Computed values

* MgV2I6 (C2/m): r2SCAN+U+rVV10 volume 33.3 Å^3/atom
* ZrMo2 (P63/mmc): DFT (r2SCAN) volume 18.3 Å^3/atom; vs experiment: ZrMo2 (Fd-3m): volume 18.15 Å³/atom (diffraction)
* KMoO3F (P21/m): DFT (r2SCAN) volume 15.9 Å^3/atom
* Na3Sr2TcO6 (C2/m): DFT (r2SCAN) volume 14.0 Å^3/atom
* Na3Bi(AsO4)(BO3) (P21/m): DFT (r2SCAN) volume 13.9 Å^3/atom
* ordered Ba0.5Sr0.5Cu2 (Immm): DFT (r2SCAN) volume 23.3 Å^3/atom
* RbSeS2 (P1): r2SCAN+rVV10 volume 29.6 Å^3/atom
* HfIr2 (C2/m): DFT (r2SCAN) volume 16.0 Å^3/atom
* Ca2Cu3InGe4 (P-4m2): DFT (r2SCAN) volume 18.6 Å^3/atom
* Y3CuGa3Si2 (P-62m): DFT (r2SCAN) volume 19.1 Å^3/atom
* Mn3Co4Al (I4/mmm): DFT (r2SCAN) volume 11.4 Å^3/atom
* YPd2 (P6/mmm): DFT (r2SCAN) volume 20.1 Å^3/atom
* Gd4PtSi3 (Pm): DFT (r2SCAN) volume 22.8 Å^3/atom
* Ta4RhIr3 (Pmmm): DFT (r2SCAN) volume 15.8 Å^3/atom
* Ba2MnAlS5 (Cmc21): r2SCAN+rVV10 volume 24.3 Å^3/atom
* YTiFe10 (Pmmm): DFT (r2SCAN) volume 14.1 Å^3/atom
* CsTiCl5 (Imm2): r2SCAN+rVV10 volume 36.8 Å^3/atom
* CrPd12Cu6 (R-3): DFT (r2SCAN) volume 13.9 Å^3/atom
* CrRuIr6 (P4/mmm): DFT (r2SCAN) volume 13.9 Å^3/atom
* Sr2ZnSbO6 (P21/c): DFT (r2SCAN) volume 12.7 Å^3/atom
* C10H12O3 (P-1): r2SCAN+rVV10 volume 8.3 Å^3/atom
* Sc6RhPd5 (Cmmm): DFT (r2SCAN) volume 17.6 Å^3/atom
* NbAuIn2 (P4/mmm): DFT (r2SCAN) volume 19.3 Å^3/atom
* CaLaCuAl7 (P4mm): DFT (r2SCAN) volume 20.0 Å^3/atom
* Ba5SnCl5 (C2/m): r2SCAN+rVV10 volume 37.6 Å^3/atom
* BaGaAs (C2/m): r2SCAN+rVV10 volume 28.3 Å^3/atom
* NaV2Br6 (C2/m): r2SCAN+U+rVV10 volume 26.8 Å^3/atom
* Fe2V(PO4)3 (C2/c): r2SCAN+U volume 11.9 Å^3/atom
* BaPd5As2 (Immm): DFT (r2SCAN) volume 18.9 Å^3/atom
* Sr2(OH)2ICl (P3m1): DFT (r2SCAN) volume 20.6 Å^3/atom
* TaNbO2N2 (C2/m): DFT (r2SCAN) volume 13.5 Å^3/atom
* C16H28Cl2N4PdS2 (P-1): r2SCAN+rVV10 volume 9.8 Å^3/atom